## ZrCo2As2 (space group I4/mmm), keeping the ZrCo2P2 lattice
DFT-r2SCAN results
minimum optical phonon frequency ω_min at the Γ point (imaginary modes negative): 150.4 cm⁻¹

## orthorhombic tungstia (space group Pbcn), P = 9 GPa
SevenNet-0 (machine-learned potential) results
minimum optical phonon frequency ω_min at the Γ point (imaginary modes negative): -98.66 cm⁻¹

## Zr2Nb2CN (space group P2/m)
DFT-PBEsol results
compression modulus: 193 GPa

## Cu2Si (space group Immm)
DFT-r2SCAN results
ΔEf: 0.04 eV per atom

## Nb2V3Fe (space group R-3m), biaxially strained by -1.5% in the (0001) plane
DFT-HSE06 results
volume: 14.1 Å3/atom

## Se2S (space group C2), (010) plane strained biaxially by +2.4%, remaining dimensions unchanged
r2SCAN+D3(BJ) results
total energy per atom referenced to zero strain: 6.485 meV atom⁻¹
mean in-plane normal stress in the tension-positive convention: 1.673 GPa

## CuScS2 (space group I-42d), keeping the CuInS2 lattice
WC results
calculated smallest direct gap: 1.345 eV
expt.: unstrained CuScS2 (P3m1): smallest direct gap 2.3 eV (optical absorption)

## Zr3WO8 (space group P1)
PET-MAD-S 1.6 (machine-learned potential) results
remark: doubtful: the cell and its end members may not have kept one structure
mixing energy relative to ZrO2 and WO2 in the P21/c structure: 75.25 meV atom⁻¹

## In5GaP6 (space group P31m)
DFT-r2SCAN results
ΔEf: -0.39 eV per atom

## MgSc2SnO6 (space group R3), P = 4 GPa
DFT-r2SCAN results
volume: 11.2 Å3/atom

## BeZnTe2 (space group P3m1), -0.75% biaxial strain in the (0001) plane
PET-OMat-S (machine-learned potential) results
total energy per atom referenced to zero strain: 1.025 meV atom⁻¹
mean in-plane normal stress in the tension-positive convention: -0.844 GPa

## Rb3NaI8 (space group Cm)
DFT-HSE06 results
calculated smallest direct gap: 1.974 eV

## In2Al4P5As (space group P3m1)
DFT-r2SCAN results
volume: 22.6 Å3/atom

## dilithium peroxide (LiO) (space group P42/mnm), P = 20 GPa
TM results
volume: 7.0 Å3/atom
expt.: LiO (P63/mmc) at ambient pressure: volume 8.47 Å³/atom (diffraction)

## AlBN2 (space group P-4m2), P = 2 GPa
DFT (LDA) results
calculated band gap Eg: 2.58 eV

## ordered HfS0.4Se1.2Te0.4 (space group P3m1)
r2SCAN+rVV10 results
minimum optical phonon frequency ω_min at the Γ point (imaginary modes negative): 11.94 cm⁻¹

## zircon scandium orthovanadate, P = 6 GPa
DFT (LDA) results
remark: without LO-TO splitting
highest Γ-point phonon frequency: 978 cm⁻¹
expt.: ScVO4 (I41/amd) at ambient pressure: highest zone-centre phonon 914.2 cm⁻¹ (powder, Raman)

## Na2CaGeCl6 (space group R3), -2.25% biaxial strain in the (0001) plane
DFT-PBEsol results
calculated smallest direct gap: 4.002 eV

## BeMgSn2P4 (space group I-42m)
DFT-r2SCAN results
volumetric mass density: 3.683 g/cc
⟨dNN⟩: 2.319 Å
a: 5.680 Å
lattice parameter c: 11.03 Å
avg. 1NN shell distance (P site): 2.195 Å

## Ti2VAlC2 (space group P3m1)
MACE-MPA-0 (machine-learned potential) results
compression modulus: 177 GPa

## tristrontium diarsenide (Sr3As2) (space group P-3m1)
DFT-r2SCAN results
remark: doubtful: it relaxed to a cell whose proportions differ from the given one's by over 8%
compression modulus: 27 GPa

## NaAgF4 (space group I4/mcm)
DFT-HSE06 results
calculated band gap Eg: 3.41 eV

## CuGePS (space group R3m)
DFT-PBEsol results
remark: doubtful
c-axis phonon thermal conductivity κph at T = 300 K: 21.59 W m⁻¹ K⁻¹

## ordered Zr0.5Ti0.5Cu2In (space group P4/mmm)
DFT-HSE06 results
ΔEf: -0.22 eV per atom